| Compound | Space group | System | experiment | Method | Remark | Result |
|---|---|---|---|---|---|---|
| WGeSi | Pm | +2% biaxial strain in the (001) plane | - | PBE | - | longest Ge–neighbour distance in the first coordination sphere 2.789 Å; strain component in the direction normal to (001) -0.659 % |
| MnFe2Ni9 | P-3m1 | - | - | PET-OMat-S (machine-learned potential) | - | bulk modulus 179 GPa |
| Cd2Zn2S3Se | P3m1 | - | - | PET-OMat-S (machine-learned potential) | - | volume per atom 24.0 Å³/atom |
| TaNbCo4 | P-6m2 | - | - | SevenNet-0 (machine-learned potential) | - | formation energy -0.22 eV/atom |
| Sc2GeSiO7 | Cm | on the lattice of In2GeSiO7 | - | PBE | - | calculated direct gap Eg,dir 4.239 eV |
| K2Li2AsBr | R3m | pressurized to 0.5 GPa | - | r²SCAN | - | volume per atom 32.5 Å³/atom |
| Cr3Se4 | - | sheet | - | RPBE | - | work function φ 4.99 eV |
| cubic perovskite BaTiO3 | - | uniaxial strain ε = -3.6% along [110] | - | rigid-ion Morse (force field) | - | strain energy 13.20 meV/atom; uniaxial stress (+ tensile, − compressive) -9.425 GPa |
| TiCrO4 | Pmn21 | +0.75% shear strain between [010] and [001] | - | r²SCAN | - | electronic density of states near the Fermi level (within about 0.4 eV) 0.158 states/eV per atom; near-EF spin polarization 100 %; highest spin magnetic moment among all atomic sites 1.756 Bohr magnetons |
| zinc blende GaN | - | +2.4% [001] uniaxial strain, lateral dimensions fixed | - | LDA | - | lowest zone-centre optic mode frequency (negative when imaginary) 530.7 1/cm |
| SnPtS4 | - | sheet, +0.5% biaxial strain in its plane | - | PBE | - | electron affinity (EA) 4.92 eV |
| Ag2InSn | P-6m2 | +1.5% [0001] uniaxial strain, lateral dimensions fixed | - | PBEsol | - | electronic density of states near the Fermi level (within about 0.2 eV) 0.393 states/eV per atom |
| PbGeF8 | C2/m | - | - | PBE+D3(BJ) | doubtful | volume per atom 13.8 Å³/atom |
| chalcopyrite CuGaS2 | I-42d | - | band gap = 2.53 eV (with an exciton binding energy of 29 meV added, extrapolated to 0 K, by photoluminescence, on a single crystal) | LDA | - | calculated direct gap Eg,dir 0.765 eV |
| MgSnN2 | P3m1 | - | - | r²SCAN | - | polycrystalline shear modulus in the Voigt-Reuss-Hill approximation 62.98 GPa; Young's modulus (Voigt–Reuss–Hill average) 162.1 GPa; elastic stiffness constant C11 230.2 GPa; elastic stiffness constant C12 95.05 GPa; elastic stiffness constant C13 71.61 GPa; elastic stiffness constant C33 206.8 GPa |
| AgCuGeTe3 | Cm | - | - | PBEsol | - | electronic density of states near the Fermi level (within about 0.2 eV) 0.214 states/eV per atom |